the RPA on formation and cohesion (on r²SCAN's orbitals) predicts that ScNi$_{4}$Cu [F$\bar{4}$3m] has a RPA atomization energy per atom of 4.34 eV/atom and a RPA energy of formation ΔE$_{f}$ of -0.308 eV/atom.
the RPA on formation and cohesion (on r²SCAN's orbitals) predicts that (NO)(BrF$_{4}$) [I4cm] has a RPA atomization energy per atom of 2.27 eV/atom and a RPA energy of formation ΔE$_{f}$ of -0.66 eV/atom.
the RPA on formation and cohesion (on r²SCAN's orbitals) predicts that NbRh$_{6}$Be$_{5}$ [Immm] has a RPA atomization energy per atom of 5.35 eV/atom and a RPA energy of formation ΔE$_{f}$ of -0.61 eV/atom.
the RPA on formation and cohesion (on r²SCAN's orbitals) gives antiperovskite Sc3InN [Pm-3m] a RPA atomization energy per atom of 4.97 eV/atom.
the RPA on formation and cohesion (on r²SCAN's orbitals) gives NaTeF$_{5}$ [Pnma] a RPA atomization energy per atom of 3.41 eV/atom and a RPA energy of formation ΔE$_{f}$ of -2.43 eV/atom.
the RPA on formation and cohesion (on r²SCAN's orbitals) predicts that Sr$_{2}$OTe [P4/nmm] has a RPA atomization energy per atom of 4.45 eV/atom and a RPA energy of formation ΔE$_{f}$ of -2.52 eV/atom.
the RPA on formation and cohesion (on r²SCAN's orbitals) predicts that IrSb [P6$_{3}$/mmc] has a RPA atomization energy per atom of 5.23 eV/atom and a RPA energy of formation ΔE$_{f}$ of -0.24 eV/atom.
the RPA on formation and cohesion (on r²SCAN's orbitals) predicts that MgCu2-type ScAl$_{2}$ has a RPA atomization energy per atom of 3.96 eV/atom and a RPA energy of formation ΔE$_{f}$ of -0.502 eV/atom. Experiment gives it a formation enthalpy of -141.6 kJ/mol (reaction calorimetry).
the RPA on formation and cohesion (on r²SCAN's orbitals) gives SrMnO$_{2}$ [P2/c] a RPA atomization energy per atom of 4.63 eV/atom.
the RPA on formation and cohesion (on r²SCAN's orbitals) gives BaS$_{3}$ [P$\bar{4}$2$_{1}$m] a RPA atomization energy per atom of 3.81 eV/atom and a RPA energy of formation ΔE$_{f}$ of -1.31 eV/atom.
the RPA on formation and cohesion (on r²SCAN's orbitals) gives B3 MgS a RPA atomization energy per atom of 3.77 eV/atom and a RPA energy of formation ΔE$_{f}$ of -1.718 eV/atom. In the lab, MgS (Fm-3m) shows a cohesive energy of 185 kcal/mol, or 4.01 eV per atom (298 K) and a formation enthalpy of -347 kJ/mol (298 K).
the RPA on formation and cohesion (on r²SCAN's orbitals) predicts that Ba2Tl [I4/mmm] has a RPA atomization energy per atom of 2.25 eV/atom and a RPA energy of formation ΔE$_{f}$ of -0.312 eV/atom.
the RPA on formation and cohesion (on r²SCAN's orbitals) gives NiAu$_{7}$ [Fm$\bar{3}$m] a RPA atomization energy per atom of 3.34 eV/atom and a RPA energy of formation ΔE$_{f}$ of 0.063 eV/atom.
the RPA on formation and cohesion (on r²SCAN's orbitals) gives Ag2MgSnSe4 [P-42m] a RPA atomization energy per atom of 3.03 eV/atom.
the RPA on formation and cohesion (on r²SCAN's orbitals) gives cotunnite-type CaH$_{2}$ [Pnma] a RPA atomization energy per atom of 2.71 eV/atom and a RPA energy of formation ΔE$_{f}$ of -0.64 eV/atom. In experiments on CaH2 (Pnma), the cohesive energy is 2.75 eV per atom and the formation enthalpy is -186.2 kJ/mol, or -0.6433 eV/atom (298 K).
the RPA on formation and cohesion (on r²SCAN's orbitals) predicts that BaPd$_{5}$ [P6/mmm] has a RPA atomization energy per atom of 3.62 eV/atom and a RPA energy of formation ΔE$_{f}$ of -0.342 eV/atom.
the RPA on formation and cohesion (on r²SCAN's orbitals) gives SrIrF6 [R-3] a RPA atomization energy per atom of 4.11 eV/atom and a RPA energy of formation ΔE$_{f}$ of -2.47 eV/atom.
the RPA on formation and cohesion (on r²SCAN's orbitals) gives SrPdSn3 [I4mm] a RPA atomization energy per atom of 3.62 eV/atom.
the RPA on formation and cohesion (on r²SCAN's orbitals) gives HfP$_{2}$ [Pnma] a RPA atomization energy per atom of 5.31 eV/atom and a RPA energy of formation ΔE$_{f}$ of -0.97 eV/atom.
the RPA on formation and cohesion (on r²SCAN's orbitals) gives Ca3Pd4Si4 [Immm] a RPA atomization energy per atom of 4.07 eV/atom and a RPA energy of formation ΔE$_{f}$ of -0.723 eV/atom.
the RPA on formation and cohesion (on r²SCAN's orbitals) gives LiB6C [Amm2] a RPA atomization energy per atom of 5.54 eV/atom and a RPA energy of formation ΔE$_{f}$ of -0.28 eV/atom.
the RPA on formation and cohesion (on r²SCAN's orbitals) gives Li3BN2 [I41/amd] a RPA atomization energy per atom of 4.16 eV/atom and a RPA energy of formation ΔE$_{f}$ of -0.92 eV/atom. In the lab, Li3BN2 (P42/mnm) shows a formation enthalpy of -534 kJ/mol (give or take 0.029).
the RPA on formation and cohesion (on r²SCAN's orbitals) gives ZrZn [Pm-3m] a RPA atomization energy per atom of 3.83 eV/atom.
the RPA on formation and cohesion (on r²SCAN's orbitals) gives L10 NiPt a RPA atomization energy per atom of 5.02 eV/atom and a RPA energy of formation ΔE$_{f}$ of -0.104 eV/atom. Measurements on Pt0.5Ni0.5 (alloy, Fm-3m) find a formation enthalpy of -9.264 kJ/mol (298 K, solid solution, from solid Pt and Ni).